| Crystal | Space group | Case | Method | Result | experimental value |
|---|---|---|---|---|---|
| ordered Si0.5Sn0.5 | Ama2, orthorhombic | - | DFT-PBEsol | a-axis lattice constant 4.216 Å; length of lattice vector b 11.99 Å; lattice parameter c 8.508 Å; calculated density 4.533 g/cc; nearest-neighbor distance averaged over all atoms 2.488 Å | - |
| NbCrAlC | P63mc, hexagonal | - | DFT-PBEsol | a-axis lattice constant 2.975 Å; lattice parameter c 13.15 Å; calculated density 6.058 g/cc; nearest-neighbor distance averaged over all atoms 2.186 Å | - |
| ordered Ta0.25Nb0.75S2 | P2/m, monoclinic | - | PBE+D3(BJ) | a-axis lattice constant 5.754 Å; length of lattice vector b 3.325 Å; lattice parameter c 12.04 Å; calculated density 5.232 g/cc; nearest-neighbor distance averaged over all atoms 2.464 Å; ∠(a, c) of the conventional cell 99.28 degrees | - |
| ZrMoN2 | R-3m | - | DFT-PBEsol | a-axis lattice constant 3.159 Å; lattice parameter c 14.95 Å; calculated density 8.294 g/cc; nearest-neighbor distance averaged over all atoms 2.203 Å | - |
| LaBiGa2O6 | P4/mmm, tetragonal | at 6 GPa | DFT-PBE | a-axis lattice constant 3.870 Å; lattice parameter c 7.728 Å; calculated density 8.370 g/cc; nearest-neighbor distance averaged over all atoms 2.092 Å; smallest first-neighbour distance of gallium 1.923 Å; longest Ga–neighbour distance in the first coordination sphere 1.941 Å | - |
| OsSb2 (osmium diantimonide) | Pnnm, orthorhombic | -2% [100] uniaxial strain | DFT-r2SCAN | a-axis lattice constant 5.847 Å; length of lattice vector b 6.756 Å; lattice parameter c 3.268 Å; calculated density 11.16 g/cc; nearest-neighbor distance averaged over all atoms 2.639 Å; smallest first-neighbour distance of antimony 2.639 Å | OsSb2 (Pnnm): a = 5.938, b = 6.696, c = 3.204 Å (298 K, diffraction, on the paper's own axes); unstrained OsSb2 (loellingite, Pnnm): density = 11.291 g/cm³ |
| Ruddlesden–Popper Ba3Zr2O7 | - | - | DFT-PBEsol | a-axis lattice constant 4.189 Å; lattice parameter c 21.78 Å; calculated density 6.139 g/cc; nearest-neighbor distance averaged over all atoms 2.257 Å; smallest first-neighbour distance of oxygen 2.087 Å; longest O–neighbour distance in the first coordination sphere 2.119 Å | - |
| HfSSe | P3m1, trigonal | - | PBE+D3(BJ) | a-axis lattice constant 3.660 Å; lattice parameter c 5.913 Å; calculated density 7.010 g/cc; nearest-neighbor distance averaged over all atoms 2.583 Å; smallest first-neighbour distance of hafnium 2.539 Å; longest Hf–neighbour distance in the first coordination sphere 2.671 Å | - |
| Dy4FeNi2Si12 | Pmm2, orthorhombic | - | DFT-PBE | a-axis lattice constant 3.881 Å; length of lattice vector b 3.937 Å; lattice parameter c 21.11 Å | - |
| Y3Sc3InN7 | R3m, rhombohedral | ε_biax = -0.75% in the (0001) plane | DFT-PBEsol | a-axis lattice constant 3.288 Å; lattice parameter c 56.34 Å; calculated density 5.804 g/cc; nearest-neighbor distance averaged over all atoms 2.314 Å; smallest first-neighbour distance of indium 2.325 Å; longest In–neighbour distance in the first coordination sphere 2.327 Å | - |
| Cu2NiSn | Amm2, orthorhombic | ε_biax = -1% in the (001) plane | DFT-PBEsol | a-axis lattice constant 4.210 Å; length of lattice vector b 5.376 Å; lattice parameter c 9.321 Å; calculated density 9.588 g/cc; nearest-neighbor distance averaged over all atoms 2.561 Å; smallest first-neighbour distance of copper 2.505 Å | - |
| KNi4Ga2 | I4/mcm, tetragonal | - | DFT-PBE | a-axis lattice constant 7.668 Å; lattice parameter c 7.329 Å | - |
| Cu2AsCl | P3m1, trigonal | ε_biax = -1% in the (0001) plane | DFT-PBEsol | a-axis lattice constant 3.287 Å; lattice parameter c 6.988 Å; calculated density 6.029 g/cc; nearest-neighbor distance averaged over all atoms 2.348 Å; smallest first-neighbour distance of chlorine 2.237 Å; longest Cl–neighbour distance in the first coordination sphere 2.463 Å | - |
| alpha-gallium(III) arsenate | - | - | DFT-PBEsol | a-axis lattice constant 5.005 Å; lattice parameter c 11.49 Å; calculated density 4.169 g/cc; nearest-neighbor distance averaged over all atoms 1.729 Å; smallest first-neighbour distance of gallium 1.835 Å; longest Ga–neighbour distance in the first coordination sphere 1.843 Å | a = 4.997, c = 11.386 Å (experimental value quoted from Cambon et al.), density = 4.2 g/cm³ (hexagonal, calculated from X-ray cell) |
| Na5LiS6 | Amm2, orthorhombic | - | DFT-PBEsol | a-axis lattice constant 5.196 Å; length of lattice vector b 12.95 Å; lattice parameter c 7.504 Å; calculated density 2.067 g/cc; nearest-neighbor distance averaged over all atoms 2.481 Å; smallest first-neighbour distance of sulfur 2.125 Å | - |
| LiNiSeTe | R3m, rhombohedral | at 12 GPa | DFT-PBEsol | a-axis lattice constant 3.587 Å; calculated density 7.207 g/cc; nearest-neighbor distance averaged over all atoms 2.420 Å; average distance from the Li site to its 6 nearest neighbors 2.577 Å | - |
| VTa2NbO8 | Cmm2, orthorhombic | - | DFT-PBEsol | a-axis lattice constant 6.731 Å; length of lattice vector b 6.797 Å; lattice parameter c 5.960 Å; calculated density 7.719 g/cc; nearest-neighbor distance averaged over all atoms 1.995 Å; smallest first-neighbour distance of oxygen 1.981 Å | - |
| TaRhCo2 | P4/mmm, tetragonal | - | DFT-PBE | a-axis lattice constant 3.748 Å; lattice parameter c 3.693 Å; calculated density 12.85 g/cc; nearest-neighbor distance averaged over all atoms 2.631 Å | - |
| ordered MoS0.25Se1.75 | Pm, monoclinic | ε_biax = -1.5% in the (001) plane | rev-vdW-DF2 | a-axis lattice constant 5.603 Å; length of lattice vector b 3.236 Å; lattice parameter c 13.05 Å; calculated density 6.798 g/cc; nearest-neighbor distance averaged over all atoms 2.497 Å; smallest first-neighbour distance of selenium 2.525 Å | - |
| hexagonal BaZrSe3 | P63/mmc | - | DFT-PBE | a-axis lattice constant 7.214 Å; lattice parameter c 6.425 Å; calculated density 5.339 g/cc; nearest-neighbor distance averaged over all atoms 2.878 Å | - |
| ordered CrTa0.5Nb0.5O4 | Imm2, orthorhombic | - | DFT-PBEsol | a-axis lattice constant 6.570 Å; length of lattice vector b 6.578 Å; lattice parameter c 5.954 Å; calculated density 6.528 g/cc; nearest-neighbor distance averaged over all atoms 1.935 Å | - |
| rutile SnO2 | P42/mnm | - | DFT-PBEsol | a-axis lattice constant 4.762 Å; lattice parameter c 3.206 Å; calculated density 6.886 g/cc; nearest-neighbor distance averaged over all atoms 2.062 Å | a = 4.74, c = 3.19 Å (rutile), density = 6.85 g/cm³ (rutile) |
| Ti7NiSi8 | Cm, monoclinic | - | DFT-PBE | a-axis lattice constant 9.923 Å; length of lattice vector b 7.226 Å; lattice parameter c 6.575 Å; calculated density 4.356 g/cc; nearest-neighbor distance averaged over all atoms 2.465 Å; ∠(a, c) of the conventional cell 90.06 degrees | - |
| ordered Si0.5Ge0.5 | Pmma, orthorhombic | - | DFT (LDA) | a-axis lattice constant 3.896 Å; length of lattice vector b 3.901 Å; lattice parameter c 5.499 Å; calculated density 4.002 g/cc; nearest-neighbor distance averaged over all atoms 2.369 Å | - |